formula  space group  case  experiment  method  remark  electronic permittivity
rocksalt CaS  Fm-3m, cubic  -  -  RPBE  -  4.81
zircon-type YVO4  -  -  -  r2SCAN+D3  -  3.97
3C-SiC  F-43m  -  electronic permittivity = 6.52 (3C, index squared extrapolated to zero photon energy, refractive index extrapolation)  revPBE  -  7.03
columbite MgNb2O6  -  on the r2SCAN+rVV10 structure  -  DFT-r2SCAN  -  4.57
Bi3FeMo2O12  C2/c, monoclinic  -  -  PBE+U  -  5.83
Sr2YTaO6  P21/c  -  -  BLYP  -  4.26
rutile MgF2  P42/mnm  -  electronic permittivity = 1.9 (rutile)  HSEsol  -  1.94
perovskite KMgF3  -  on the r2SCAN structure  electronic permittivity = 1.85 (single crystal, infrared reflectivity at room temperature)  DFT-PBEsol  on the structure from r²SCAN  2.12